Calculated properties

Ge2Si2TaW in P4/mmm, #123, neutral Ge vacancy defect, 24 atoms per supercell, pure elements as reference by DFT (PBEsol) -> defect formation enthalpy ΔH_f 2.8 eV
C5NbSi2Ti2 in P3m1, #156, Ge dopant on a C site (next to 3 Si and 1 Ti), substitution level 1/15 by r2SCAN meta-GGA -> DOS within ~0.4 eV of E_F 0.298 states/eV per atom
GdO4V(001) in I41/a, #88, 11.3 Å thin film by r2SCAN meta-GGA -> CBM depth below vacuum 4.3 eV
ordered ZrSe1.5Te0.5, neutral Te vacancy defect in a sheet, 36 atoms per supercell, pure elements as reference by PET-OMat-S (machine-learned potential) -> defect formation enthalpy ΔH_f 1.5 eV
EuH2(001) in Pnma, #62, 10.4 Å thin film by MACE-MPA-0+D3(BJ) (machine-learned potential) -> surface energy σ 0.9 J/m²
Mg2ZnCd3Se4Te2 in Cm by r2SCAN meta-GGA -> formation energy per atom -0.9 eV atom⁻¹
AlCuSSe in I212121, #24, Ge dopant on an Al site, substitution level 1/8 by r²SCAN+rVV10 -> substitutional energy 2.9 eV
PaCl4 in I41/amd, (001) surface, 5.6 Å film by DFT (PBEsol) -> magnetic moment per atom 0.2 Bohr magnetons per atom
ordered GeS0.25Se0.75 in Pm, #6, Ga dopant on a Ge site (site 3 of 4), 12.5% Ga-doped by r²SCAN+rVV10 -> calculated width of the largest electronic gap close to E_F 0.410 eV, calculated HOMO-LUMO energy gap ΔE_HL 0.000 eV; vs expt.: GeS0.25Se0.75 (alloy, Pnma): band gap 1.27 eV (nanostructure, diffuse reflectance)
Pt2Rh7(0001) in P-31m, #162, 19.8 Å thin film by mBEEF -> work function 5.2 eV
SrPt2CuSi2 in P-3m1 by mBEEF (remark: doubtful: it includes the strain energy of another functional's geometry) -> formation energy per atom -0.8 eV atom⁻¹
Hf5In(110) in P4/mmm, #123, 4.4 Å thin film by MS-B86bl -> DOS within ~0.2 eV of E_F 1.010 states/eV per atom
Al8CuPt2Rh in P422, #89, Ga dopant on an Al site, substitution level 1/16 by r2SCAN meta-GGA -> DOS within ~0.4 eV of E_F 0.380 states/eV per atom
BaGa3(10-11) in P63/mmc, #194, 7.3 Å thin film by HSE06 hybrid DFT -> work function 3.3 eV
TaW3SSe7 in Cm by r²SCAN+D3(BJ) -> DOS within ~0.4 eV of E_F 0.244 states/eV per atom
Ni5Ge3 in P63/mcm, Si substituting for Ge, 1 in 12 by SOGGA -> DOS within ~0.4 eV of E_F 0.416 states/eV per atom